DFT results

Task: estimate the r²SCAN result for Al8AsPSb6 (space group Amm2).
Answer: mean distance from As to its 4 nearest neighbours 2.507 Å

Q: What does GFN1-xTB (tight binding) give for Pb6Zn2Se3Te5 (space group Amm2)?
A: The highest zone-centre vibration of the computed cell is 172.1 cm⁻¹.

Q: What does GGA-PBE give for a (100) slab of Hg3SeTe2 (space group I-4m2) (9.0 Å film)?
A: The theoretical smallest direct gap is 0.597 eV.

Q: What does HSE give for a (001) film of ZrTiO4 (about 8 Å thick ({001} on the underlying tetragonal axes))?
A: The electron affinity is 3.25 eV.

Q: What does PET-MAD-S 1.6 (machine-learned potential) give for the (010) surface of Rb2Cs2Se3S3 (space group Cm) (15.9 Å film)?
A: The surface energy is 0.24 J/m².

Task: estimate the Stillinger-Weber (force field) result for Hg2ZnTe3 (space group Cc).
Answer: shear modulus (Hill average) 16.07 GPa, Young's modulus (Hill average) 43.13 GPa, highest zone-centre vibration of the computed cell 259.5 cm⁻¹, Poisson's ratio (Hill average) 0.342, longitudinal speed of sound in a polycrystal 3.011 km/s and transverse speed of sound in a polycrystal 1.475 km/s

Q: What does LDA give for PbSiGe2 (space group R3m)?
A: The density of states within about 0.4 eV of the Fermi level is 0.113 states/eV per atom.

Task: estimate the r²SCAN result for substitutional F on the O site (4-fold site) in monoclinic HfO2 (1 in 16).
Answer: lattice constant a 5.121 Å, lattice constant b 5.158 Å, lattice constant c 5.316 Å, mean distance from the doped site to its 4 nearest neighbours 2.284 Å and change in volume per atom 1.157 %

Q: What does GGA-PBE give for substitutional S on the N site in cubic GaN (1 in 16) (remark: doubtful: it includes the strain energy of another functional's geometry)?
A: The substitution energy is 1.55 eV.

Q: What does GGA-PBE give for a (11-20) slab of CsBiF6 (space group R-3) (8.2 Å film)?
A: The theoretical smallest direct gap is 3.028 eV.

Q: What does HSE06+D3(BJ) give for AlN (space group F-43m)?
A: The theoretical band gap is 4.57 eV.
In experiments on it, the band gap is 5.34 eV (zincblende).

Q: What does SevenNet-0 (machine-learned potential) give for substitutional In on the Si site (4-fold site) in GeSi5N8 (space group R-3m) (1 in 20)?
A: The substitution energy is 3.93 eV.

Q: What does GGA-PBE give for a (10-10) slab of PdTe2 (space group P-3m1) (14.2 Å film)?
A: The density of states within about 0.2 eV of the Fermi level is 0.384 states/eV per atom.

Q: What does PBE+D3(BJ) give for SnGeS4 (space group P2/m)?
A: The formation energy is -0.42 eV per atom.

Q: What does HSE06@PBE give for the (001) surface of Ta3N5 (space group Cmcm) (5.1 Å film)?
A: The ionization potential is 5.79 eV.
Experimentally, Ta3N5 (orthorhombic, Cmcm) has an ionisation energy of 6.2 eV (nanostructure, UPS).

Task: estimate the SevenNet-l3i5 (machine-learned potential) result for Ti4Ni4SiGe3 (space group Pm).
Answer: bulk modulus 159 GPa

Q: What does LDA give for HfSiC2 (space group P3m1)?
A: The theoretical band gap is 1.15 eV.

Task: estimate the GGA-PBEsol result for BaPbZr2O6 (space group Pmm2).
Answer: lattice constant a 4.171 Å, lattice constant b 8.333 Å and lattice constant c 4.203 Å

Task: estimate the GGA-PBEsol result for substitutional Zr on the Hf site (site 2 of 2) in Hf3Ti3O (space group Cm) (16.7% Zr).
Answer: density of states within about 0.4 eV of the Fermi level 0.884 states/eV per atom

Q: What does r²SCAN give for a (10-10) slab of hcp Hf (16.6 Å film) (remark: doubtful: it includes the strain energy of another functional's geometry)?
A: The surface energy is 2.08 J/m².

Q: What does GGA-PBEsol give for Fe2MnPtNi4 (space group Pmm2)?
A: The net magnetic moment is 1.44 μB per atom.

Q: What does MACE-MPA-0 (machine-learned potential) give for the (11-20) surface of α-Zr (space group P63/mmc) (4.8 Å film)?
A: The surface energy is 1.57 J/m².
In experiments on Zr (α (hcp), P63/mmc), the mean surface energy is 1.9 J/m².

Q: What does GGA-PBEsol give for a film, in (001) orientation, of PbTe (about 10 Å thick)?
A: The ionization potential is 4.53 eV.

Task: estimate the MACE-MPA-0 (machine-learned potential) result for a (11-20) slab of delafossite AgRhO2 (4.7 Å film).
Answer: surface energy 1.11 J/m²

Q: What does PBE+D3 give for substitutional P on the Te site (site 1 of 2) in Cd6S3SeTe2 (space group P3m1) (1 in 6) (remark: doubtful)?
A: The net spin moment of the cell is 0.406 μB and the largest spin moment on one atom is 0.045 μB.

Task: estimate the GGA-PBEsol result for a (010) slab of h-TiAl2 (12.1 Å film).
Answer: work function 4.33 eV

Q: What does GGA-PBE give for a neutral Al vacancy defect in GaAlAsSb (space group Pmm2) (32-atom cell)?
A: The mean outward shift of the defect site's first shell of neighbours is -0.291 Å and the largest shift of a host atom is 0.482 Å.

Q: What does r²SCAN give for a (010) slab of Al3NPSb (space group Cm) (3.6 Å film)?
A: The mean distance to the nearest neighbour is 2.024 Å, the distance between the film's outermost nuclei is 3.505 Å and the shortest distance between two atoms is 1.801 Å.

Task: estimate the r²SCAN result for Al2CoCu (space group P4/mmm).
Answer: theoretical band gap 0.00 eV

Q: What does HSE06@PBE give for the (010) surface of Ta2O5 (space group Pmmn) (6.6 Å film)?
A: The theoretical smallest direct gap is 4.735 eV.
Experimentally, bulk Ta2O5 (Amm2) has a band gap of 4.0 eV (powder, diffuse reflectance).

Q: What does GGA-PBEsol give for WMoCuAl5 (space group P4/mmm)?
A: The lattice constant a is 3.758 Å and the lattice constant c is 8.187 Å.

Q: What does LAK give for substitutional Pb on the Ag site in chalcopyrite AgInSe2 (space group I-42d) (1 in 8) (remark: doubtful: it includes the strain energy of another functional's geometry)?
A: The substitution energy is 0.73 eV.